Computed values

r2SCAN+U gives HgMnF₆ [R-3] a maximum local magnetic moment of 2.51 μ_B, a saturation magnetization of 0.33 T and an energy change from FM to the most stable non-FM ordering of 1 meV per magnetic atom.

r2SCAN+U predicts that NiMnIn₂O₆ [R3] has a maximum local magnetic moment of 2.77 μ_B, a saturation magnetization of 0.53 T and an energy change from FM to the most stable non-FM ordering of 6.4 meV per magnetic atom. Experimentally, NiMnIn2O6 (P21/c) has an ordered moment of 3 μB (for Mn, 1.5 K, neutron powder diffraction).

r2SCAN gives Heusler Co₂MnGa [Fm-3m] a maximum local magnetic moment of 2.95 μ_B, a saturation magnetization of 1.12 T, an abs(P(EF)) of 20 % and an energy change from FM to the most stable non-FM ordering of 26 meV per magnetic atom. In the lab, it shows an ordered moment of 3 μB (L21, for Mn) and a saturation moment per atom of 1.012 μB (L21 full Heusler (Cu2MnAl type), magnetometry).

r2SCAN+U predicts that K₃CoO₄ [I-42m] has a maximum local magnetic moment of 2.35 μ_B, a saturation magnetization of 0.00 T and an energy change from FM to the most stable non-FM ordering of -2 meV per magnetic atom.

r2SCAN gives LuCrSeS [R3m] a maximum local magnetic moment of 3.79 μ_B and a saturation magnetization of 0.54 T.

r2SCAN predicts that NiTh2N3 [Immm] (remark: the magnetic order is undecided) has a maximum local magnetic moment of 0.48 μ_B, a saturation magnetization of 0.00 T, an abs(P(EF)) of 0.0 % and an energy change from FM to the most stable non-FM ordering of -1 meV per magnetic atom.

r2SCAN+rVV10 gives InCrS₂ [Cm] a maximum local magnetic moment of 2.70 μ_B, a saturation magnetization of 0.00 T and an energy change from FM to the most stable non-FM ordering of -18.7 meV per magnetic atom.

r2SCAN predicts that Mn₂FeCoNi [Cmcm] has a maximum local magnetic moment of 3.64 μ_B, a saturation magnetization of 0.00 T, an abs(P(EF)) of 0.0 % and an energy change from FM to the most stable non-FM ordering of -79 meV per magnetic atom.

r2SCAN predicts that Re₂Al₃Si [P4mm] has a maximum local magnetic moment of 0.31 μ_B, a saturation magnetization of 0.09 T, an abs(P(EF)) of 62 % and an energy change from FM to the most stable non-FM ordering of 8 meV per magnetic atom.

r2SCAN predicts that CaCoSn3 [Pm-3m] has a maximum local magnetic moment of 0.79 μ_B, a saturation magnetization of 0.07 T, an abs(P(EF)) of 18 % and an energy change from FM to the most stable non-FM ordering of 30 meV per magnetic atom.

r2SCAN predicts that AgPb2CdO6 [Cmmm] has a maximum local magnetic moment of 0.25 μ_B, a saturation magnetization of 0.00 T, an abs(P(EF)) of 0.0 % and an energy change from FM to the most stable non-FM ordering of -13 meV per magnetic atom.

r2SCAN+U gives Li₇Mn₂O₂F₇ [I4/mmm] a maximum local magnetic moment of 4.12 μ_B, a saturation magnetization of 0.00 T and an energy change from FM to the most stable non-FM ordering of -78 meV per magnetic atom.

r2SCAN+rVV10 predicts that niobium monotelluride (NbTe) [Pmmn] has a maximum local magnetic moment of 1.60 μ_B, a saturation magnetization of 0.00 T, an abs(P(EF)) of 0.0 % and an energy change from FM to the most stable non-FM ordering of -558 meV per magnetic atom.

r2SCAN predicts that LuCrB4 [Cmmm] has a maximum local magnetic moment of 1.55 μ_B, a saturation magnetization of 0.00 T, an abs(P(EF)) of 0.0 % and an energy change from FM to the most stable non-FM ordering of -203 meV per magnetic atom.

rev-vdW-DF2 predicts that SrNF [P-3m1] has a maximum local magnetic moment of 0.36 μ_B, a saturation magnetization of 0.00 T and an energy change from FM to the most stable non-FM ordering of -5 meV per magnetic atom.

r2SCAN+rVV10 gives Cs₂AgCeCl₆ [Fm-3m] (remark: the magnetic order is undecided) a maximum local magnetic moment of 0.99 μ_B, a saturation magnetization of 0.04 T and an energy change from FM to the most stable non-FM ordering of 0.0 meV per magnetic atom.